First-principles data

Within DFT-PBE, Y3Ir2Ga2Sb2 (space group C2/m) (+1.5% uniaxial strain along [001]) is found to have a density of states within about 0.2 eV of the Fermi level of 0.440 states/eV per atom.

CoPd (space group R-3m) was studied in DFT-PBE, where its volume equals 13 Å³ per atom.

Ti2SrPbO6 (space group P4mm) was studied in DFT-PBEsol (remark: without LO-TO splitting), where its top optical phonon equals 768 cm⁻¹.

Within SevenNet-0 (machine-learned potential), TaScO4 (space group P21/c) is found to have a volume of 12 Å³ per atom.

A 2D slab of ZrSeTe was studied in hybrid DFT (HSE06), where its calculated band gap equals 1.1 eV.

GeBi2Se2Te2 (space group R-3m) was studied in rVV10, where its volume equals 30 Å³ per atom.

Within DFT-PBE, Cd3B2Sn3C2 (space group P-6m2) (+1.6% isotropic strain within the (0001) plane) is found to have a volume of 19 Å³ per atom.

ordered Sn0.5Ge0.5N (space group Ima2) was studied in PET-OMAD-S+D3(BJ) (machine-learned potential), where its volume equals 13 Å³ per atom.

Within DFT-PBEsol, Au2P3 (space group C2/m) (+1.6% [010] uniaxial strain) is found to have an energy relative to the unstrained cell of 1.585 meV/atom and a uniaxial stress, positive in tension of 1.722 GPa.

Hg2La (space group P6/mmm) ((0001) biaxial strain, ε∥ = -3%, ε⊥ = 0) was studied in DFT-PBE (remark: doubtful: differences from other cells or methods may come from unequal k-meshes, smearings or other settings), where its lowest optical phonon at the zone centre (negative if imaginary) equals 43.80 cm⁻¹.

Within DFT-PBE, 2H-WSe2 (space group P63/mmc) (+1.5% shear strain between [1-100] and [0001]) (remark: doubtful) is found to have a mean electron mass of 0.44 electron masses.

Within DFT-PBEsol, AgTiSi2 (space group P4/nmm) is found to have a density of states within about 0.2 eV of the Fermi level of 0.448 states/eV per atom.

Within DFT-PBEsol, α-NaFeO2-type SrHfN2 (space group R-3m) is found to have a volume of 14 Å³ per atom.

Within DFT-PBE, La2VCo16 (space group R3m) is found to have a largest spin moment on one atom of 1.500 μB.

In the lab, In4Te3 (Pnnm) shows a volume of 31.62 Å³/atom (diffraction). In4Te3 (space group R-3m) was studied in PET-OMat-S (machine-learned potential), where its volume equals 32 Å³ per atom.

Within DFT-PBE, NiCoFeTi (space group P4mm) is found to have a density of 7.480 g/cm³, a mean distance to the nearest neighbour of 2.476 Å, a lattice constant a of 3.035 Å, a lattice constant c of 5.335 Å and a mean distance from the Ni site to its 14 nearest neighbours of 2.693 Å.